Simulation summary

a Pourbaix diagram (r²SCAN, with tabulated energies of ions and oxides) predicts that LaRuSi<sub>2</sub> (space group P2<sub>1</sub>/m, no. 11) (pH: 0) has a driving force to decompose in water at pH 0 and 0 V of 3.02 eV per atom, a share of its atoms other than O and H that dissolve or leave as gas at pH 0 and 0 V of 75 % and a volume of the solids with oxygen that it turns into at pH 0 and 0 V, over its own of 0.0.